{"formula": "monoclinic TlRh5S8", "sg": "C2/m, #12", "xc": "HSE06", "calculated VBM–CBM gap [eV]": 1.1}
{"formula": "LuPaO4", "sg": "R-3m", "xc": "r2SCAN", "calculated VBM–CBM gap [eV]": 3.4}
{"formula": "orthorhombic Hg2AuPO4", "sg": "Pbam, #55", "xc": "r2SCAN", "calculated VBM–CBM gap [eV]": 1.4}
{"formula": "tetragonal TiNb2Ga", "sg": "P42/mmc, #131", "xc": "r2SCAN", "calculated VBM–CBM gap [eV]": 0.0}
{"formula": "rhombohedral Rb4Hf4Ge3O16", "sg": "R3m, #160", "xc": "r²SCANh", "calculated VBM–CBM gap [eV]": 4.8}
{"formula": "baddeleyite-type NbON", "xc": "HSE06", "calculated VBM–CBM gap [eV]": 2.8, "experimental value": "NbON (P21/c): band gap 2.1 eV (film)"}
{"formula": "SrCd3O4", "sg": "R-3c", "xc": "HSE06", "calculated VBM–CBM gap [eV]": 1.1}
{"formula": "trigonal AlGe2Si2As", "sg": "P3m1, #156", "xc": "HSE06", "calculated VBM–CBM gap [eV]": 0.4}
{"formula": "tetragonal Cs2ZnTiO4", "sg": "I-4, #82", "xc": "DD-RSH-CAM with spin-orbit coupling", "calculated VBM–CBM gap [eV]": 7.4}
{"formula": "BS", "sg": "P-3m1", "xc": "HSE06", "calculated VBM–CBM gap [eV]": 3.0, "experimental value": "BS (rhombohedral layered r-BS, R-3m): band gap 3.1 eV (powder, 300 K, UV-visible absorption spectroscopy)"}
{"formula": "orthorhombic NbVO5", "sg": "Pnma, #62", "xc": "HSE06", "calculated VBM–CBM gap [eV]": 3.3}
{"formula": "ScAlO3", "sg": "P63cm", "xc": "HSE06", "calculated VBM–CBM gap [eV]": 6.3}